Simulation summary

compound  space group  case  theory  mean atomic volume [Å3/atom]  experiment
Ag₂HgPbS₂Te₂  C2, monoclinic  -  DFT (PBEsol)  28.8  -
Ga₂AlAs₃  Cmc2₁, orthorhombic  -  DFT (r2SCAN)  22.8  -
Cu₆Pd₂BiSb  P6̄m2, hexagonal  -  DFT (PBEsol)  16.0  -
Sr₃Zn₂P₄  C2/m, monoclinic  -  DFT (PBEsol)  22.2  -
Cu  Fm-3m  -  AM05  11.2  volume = 11.81 Å³/atom (diffraction)
ordered CdPbS₀.₅Se₁.₅  P3m1, trigonal  -  WC  31.3  -
BaCa3O4  Cmmm  at 4.5 GPa  SevenNet-0 (machine-learned potential)  15.4  -
Ti₂Sn  P6₃/mmc, hexagonal  -  SCAN  18.0  volume = 17.81 Å³/atom (diffraction)